DFT results

| Crystal | Space group | Functional | Remark | Result | expt. |
|---|---|---|---|---|---|
| chalcopyrite-type zinc germanium diphosphide | - | DFT (PBEsol) | doubtful: it includes the strain energy of another functional's geometry | formation energy per atom -0.2 eV/atom | formation enthalpy -96.7 kJ/mol |
| BaPbTiSnO6 | F-43m | DFT (LDA) | - | ω<sub>max</sub>(Γ) of the simulation cell 803.0 1/cm | - |
| GePbSi<sub>2</sub>C<sub>3</sub>Sn | Pm | DFT (PBEsol) | - | V/N 16 Å^3/atom | - |
| zirconium(IV) selenide | Pca2<sub>1</sub> | optB88-vdW | - | calculated largest spacing between adjacent energy levels near the Fermi level 0.539 eV; calculated E<sub>LUMO</sub> − E<sub>HOMO</sub> 0.539 eV | ZrSe2 (P-3m1): band gap 1.18 eV |